Calculated properties

- Ba2ZrSnO6 (Fm-3m): DFT-PBEsol (remark: doubtful: two programs disagree under PBEsol) lowest q = 0 optical phonon frequency ν_opt (minus sign if imaginary) 34.99 cm-1
- monoclinic AlAs2Ga2InSb2 (Pm, #6): DFT-r2SCAN enthalpy of formation -0.32 eV/atom
- orthorhombic B2FePt3 (Fmm2, #42): DFT-HSE06 cell volume per atom 11.8 A^3/atom
- tetragonal Ag2Au3 (I4/mmm, #139): DFT-PBEsol cell volume per atom 16.8 A^3/atom
- tetragonal Cu2HfRh4Zr5 (I4mm, #107), +1.5% (110) biaxial strain: DFT-r2SCAN N(E) within ~0.4 eV of EF 0.812 states/eV per atom, strain-induced change in total energy 2.456 meV/atom, average of the two in-plane principal stresses (tension taken as positive) 1.573 GPa
- orthorhombic Mo2NiRu (Pmm2, #25): DFT (LDA) computed energy band gap 0.00 eV
- rhombohedral F6RaSn (R-3, #148), pressure: 12 GPa: SOGGA11-X computed minimum direct band gap 10.21 eV
- LiAgSc2S4 (I-4): DFT-r2SCAN electron band mass 1.01 m₀
- trigonal Ge8PbSi3 (P3m1, #156), +0.75% shear, axes [1-100] and [11-20]: MACE-MPA-0 (machine-learned potential) (remark: without LO-TO splitting) highest phonon wavenumber at q = 0 (without LO–TO splitting) 348 cm-1
- LaS2 (Immm): DFT-r2SCAN Γ-point frequency of the computational cell's topmost phonon branch 501.2 cm-1
- tetragonal Cu6NbTi (P4/mmm, #123): DFT-HSE06 single-crystal elastic constant C33 176.8 GPa, single-crystal elastic constant C44 85.12 GPa, νH 0.364, longitudinal sound velocity vl (polycrystalline) 5.065 km/s, aggregate shear-wave velocity VS 2.340 km/s, θD from elastic constants 332.8 K
- SbCoF6 (R-3): DFT-PBEsol (remark: without LO-TO splitting) highest phonon wavenumber at q = 0 (without LO–TO splitting) 459 cm-1
- orthorhombic I4Li3Tl (Cmmm, #65): DFT-r2SCAN cell volume per atom 32.0 A^3/atom
- orthorhombic SiTa (Cmcm, #63): HISS (remark: doubtful) avg. Fermi velocity vF 7.459 10⁵ m/s
- TiS3 (Cmcm): HSE06+D3(BJ) computed minimum direct band gap 1.071 eV; vs experiment: TiS3 (P21/m): optical gap = 1.0 eV (rounded literature value)
- TaPt2Cu (Pmmm): MACE-MPA-0 (machine-learned potential) cell volume per atom 15.3 A^3/atom
- In2B2PSb3 (R3m): DFT-r2SCAN lowest q = 0 optical phonon frequency ν_opt (minus sign if imaginary) 29.76 cm-1
- Sn2CAs4 (Aea2): DFT-PBEsol (remark: without LO-TO splitting) highest phonon wavenumber at q = 0 (without LO–TO splitting) 1075 cm-1
- A15 V3Si (Pm-3n): WC computed energy band gap 0.00 eV; vs experiment: band gap = 0 eV (a metal, no gap)
- hexagonal InNZr2 (P6_3/mmc, #194), -1.5% (0001) biaxial strain: DFT-r2SCAN strain component in the direction normal to (0001) 1.217 %
- monoclinic Ba2I2SSe (C2, #5): PET-OMat-S (machine-learned potential) Γ-point frequency of the computational cell's topmost phonon branch 372.7 cm-1, mixing energy relative to BaSI and BaSeI in the C2/m structure 9.553 meV/atom
- chalcopyrite BCuS2, biaxially strained by +2.25% in the (100) plane, cell otherwise fixed: DFT-r2SCAN static k value 9.4
- trigonal Al2In4N3Sb3 (P3m1, #156): DFT-PBEsol N(E) within ~0.4 eV of EF 0.265 states/eV per atom, arithmetic mean of the Voigt and Reuss shear moduli 17.55 GPa, aggregate Young's modulus Y (VRH) 48.43 GPa, single-crystal elastic constant C11 88.02 GPa, single-crystal elastic constant C12 54.43 GPa, single-crystal elastic constant C13 49.37 GPa
- ZnAl2SnO6 (P-3m1), +1.6% biaxial strain in the (0001) plane: HSE06+D3(BJ) computed minimum direct band gap 0.403 eV